compound; space group; system; method; calculated min. direct gap [eV]; measured
Ag₂O₄SiZn; Pc, no. 7; +1% uniaxial strain along [001]; WC; 0.685; -
aluminum antimonide; F-43m, no. 216; -3.6% biaxial strain in the (001) plane; rSCAN; 2.120; unstrained AlSb (zincblende, F-43m): smallest direct gap 2.3 eV (295 K, critical point E0, electroreflectance)
InGa2Al2P5; I-4m2; -; hybrid DFT (HSE06); 2.053; -
AgO₂Sc; P6₃/mmc, no. 194; -; hybrid DFT (HSE06); 4.272; -
Li₂MgS₄Sn; P2/m, no. 10; on the lattice of Li2MgSnSe4; HISS; 2.355; -
Ba3SiO5; P-43m; -; evGW0@r²SCAN; 4.664; -
Rb2LiIrI6; P-3m1; at 2 GPa; hybrid DFT (HSE06); 2.502; -
AlAsIn₃N₃; Cm, no. 8; on the lattice of In3AlN3P; hybrid DFT (HSE06); 0.795; -
lithium nitrate; R-3c, no. 167; -; HSEsol; 5.684; -
montroydite (mercury oxide); Pnma, no. 62; -1% biaxial strain in the (001) plane; evGW0@r²SCAN; 3.244; -
hexagonal molybdenum ditelluride; -; -0.5% uniaxial strain along [1-100]; r²SCAN+rVV10; 1.100; unstrained MoTe2 (P63/mmc): smallest direct gap 1.06 eV (spectroscopic ellipsometry)
Ga₃O₇V; R3m, no. 160; -; hybrid DFT (HSE06); 5.012; -